First-principles data

InN was studied in GFN1-xTB (tight binding) (remark: without LO-TO splitting), where its top optical phonon equals 432 cm⁻¹. When InN (F-43m) is measured, the highest zone-centre phonon is 457 cm⁻¹ (film, Raman scattering). hcp Ti (+1% (0001) biaxial strain) was studied in GGA-PBE (remark: without LO-TO splitting), where its top optical phonon equals 189 cm⁻¹. Co2FeSi (Fm-3m) was studied in r²SCAN (remark: doubtful; without LO-TO splitting), where its top optical phonon equals 333 cm⁻¹. Lu2HfSiO7 (Cm) was studied in SevenNet-0 (machine-learned potential) (remark: without LO-TO splitting), where its top optical phonon equals 966 cm⁻¹. ZrCo7Si8 (Pmmm) was studied in MACE-MPA-0 (machine-learned potential) (remark: doubtful: it relaxed to a cell whose proportions differ from the given one's by over 8%; without LO-TO splitting), where its top optical phonon equals 458 cm⁻¹. Within GGA-PBEsol, Si2SnGeO8 (Cmm2) (remark: without LO-TO splitting) is found to have a top optical phonon of 865 cm⁻¹. Au2S (Pn-3m) (under 3 GPa) was studied in GGA-PBEsol (remark: without LO-TO splitting), where its top optical phonon equals 430 cm⁻¹. A 2D form of GaSe was studied in r²SCAN (remark: without LO-TO splitting), where its top optical phonon equals 308 cm⁻¹.